Formula	Space group	Case	Method	Remark	Result	experimental value
TiNb2C	P63/mmc, hexagonal	(10-10) surface plane, 8.0 Å film	HSE06 hybrid DFT	-	WF 3.23 eV	-
TiCr	P63/mmc	V substituting for Cr, 1 in 18	HISS	doubtful: the cell isn't fully relaxed	density of states within about 0.4 eV of the Fermi energy 0.737 states/eV per atom	-
LaPt	Cmcm	-	OFR2	-	density of states within about 0.4 eV of the Fermi energy 0.715 states/eV per atom	-
ZnWO4	P2/c	Ge substituting for W, 1 in 4	HSE06 hybrid DFT	doubtful: it includes the strain energy of another functional's geometry	substitutional energy 6.21 eV	-
MgCd2S3	Cm, monoclinic	neutral Vac_Cd (site 2 of 4), 36-atom cell, from the pure elements	LAK	doubtful: it includes the strain energy of another functional's geometry	formation enthalpy 4.95 eV	-
TiPd4Al3	R-3m	Ge substituting for Al (site 1 of 2), 1 in 12	AM05	doubtful: it includes the strain energy of another functional's geometry	substitutional energy 1.33 eV	-
V6IrAu	Pm-3, cubic	neutral B_i, 32-atom cell	GGA-PBEsol	-	density of states within about 0.4 eV of the Fermi energy 1.030 states/eV per atom	-
SnZrS3	Pnma, orthorhombic	(010) surface plane, 3.7 Å film	HSE06 hybrid DFT	-	theoretical bandgap energy 2.86 eV	bulk SnZrS3 (Pnma): band gap 1.21 eV (powder, optical measurement)
FePtPdNi	I-4m2, tetragonal	(100) surface plane, 5.7 Å film	r2SCAN meta-GGA	doubtful	spin polarization P close to the Fermi level -69.79 %	-
Ti5Mn4Fe	P4/mmm, tetragonal	-	r2SCAN meta-GGA	doubtful	heat of formation -0.16 eV atom⁻¹	-
La3PAs2	Immm, orthorhombic	(010) surface plane, 12.1 Å film	BEEF-vdW	-	ionisation energy 3.99 eV	-
Cd4ZnSTeSe3	C2, monoclinic	-	PET-MAD-S 1.6 (machine-learned potential)	-	G_VRH 17.31 GPa; VRH Young's modulus 46.52 GPa; Γ-point frequency of the computational cell's topmost phonon branch 270.4 cm⁻¹; excess enthalpy over a mechanical mixture of Imm2 Cd4ZnSTe4 and Imm2 Cd4ZnSSe4 5.826 meV atom⁻¹; Poisson's ratio (Hill) 0.343; polycrystalline longitudinal elastic wave velocity vl 3.663 km/s	-